DFT results

With HSE06, we obtain for PtSi₂Zr₆ in P6̄2m, hexagonal an average volume per atom of 20 Å^3/atom.

Calculations on ordered Ga₀.₇₅Al₀.₂₅N in P4̄3m, cubic (+0.8% (001) biaxial strain) with MS-B86bl yield an average volume per atom of 11 Å^3/atom.

With PET-OMAD-S (machine-learned potential), we obtain for AgSbSn in F4̄3m, cubic an average volume per atom of 25 Å^3/atom.

With SOGGA, we obtain for BeHg₃SeTe₃ in Pmm2, orthorhombic an average volume per atom of 29 Å^3/atom.

Calculations on BeHgMgS₃ in Imm2, orthorhombic (-1.5% (001) biaxial strain) with r2SCAN yield an average volume per atom of 20 Å^3/atom.

With optB88-vdW, we obtain for ordered Ba₀.₅Ca₁.₅La in P4/mmm, tetragonal an average volume per atom of 40 Å^3/atom.

Calculations on GaIn₂N₃ in P3̄m1, trigonal (+1.5% uniaxial deformation along [0001]) with PBEsol yield an average volume per atom of 12 Å^3/atom.

Calculations on alpha-Cr₂Ti (-1.5% (001) biaxial strain) with MACE-MPA-0 (machine-learned potential) yield an average volume per atom of 13 Å^3/atom. Measurements on unstrained Cr2Ti (P63/mmc) find a volume of 14.05 Å³/atom (diffraction).

Calculations on K₂Rb₂SSe in Pmn2₁, orthorhombic with r2SCAN+D3(BJ)-ATM yield an average volume per atom of 33 Å^3/atom.

With PBEsol, we obtain for AgCaO₄Sb in I4̄, tetragonal an average volume per atom of 19 Å^3/atom.

Calculations on H₃ISi in Cmc2₁, orthorhombic (at a pressure of 4 GPa) with HSE06+D3 yield an average volume per atom of 15 Å^3/atom. In experiments on H3ISi (P21/c) at ambient pressure, the volume is 19.59 Å³/atom (diffraction).

With HSE06, we obtain for Bi₂Cd₂KNa in P4mm, tetragonal an average volume per atom of 32 Å^3/atom.

With r2SCAN+D3(BJ), we obtain for AgBr₆LiTe in R3, rhombohedral an average volume per atom of 28 Å^3/atom.

Calculations on Au₄In₃Sn in Im3̄m, cubic with PET-OMat-S (machine-learned potential) yield an average volume per atom of 22 Å^3/atom.

With r2SCAN, we obtain for Ge₂SSnTe₂ in P3m1, trigonal (at a pressure of 4 GPa) an average volume per atom of 25 Å^3/atom.

Calculations on Cd₃Hg₃Se₅Te in P3m1, trigonal with PET-MAD-S 1.6 (machine-learned potential) yield an average volume per atom of 30 Å^3/atom.